DFT results

At the MS2 level, SmK3As2S8 (C2/c, #15) shows an average volume per atom of 28 A^3/atom. In the lab, it shows a volume of 27.49 Å³/atom (220 K, diffraction).
At the r2SCAN0 level, witherite (BaCO3) shows an average volume per atom of 15 A^3/atom. When it is measured, the volume is 15.19 Å³/atom (diffraction).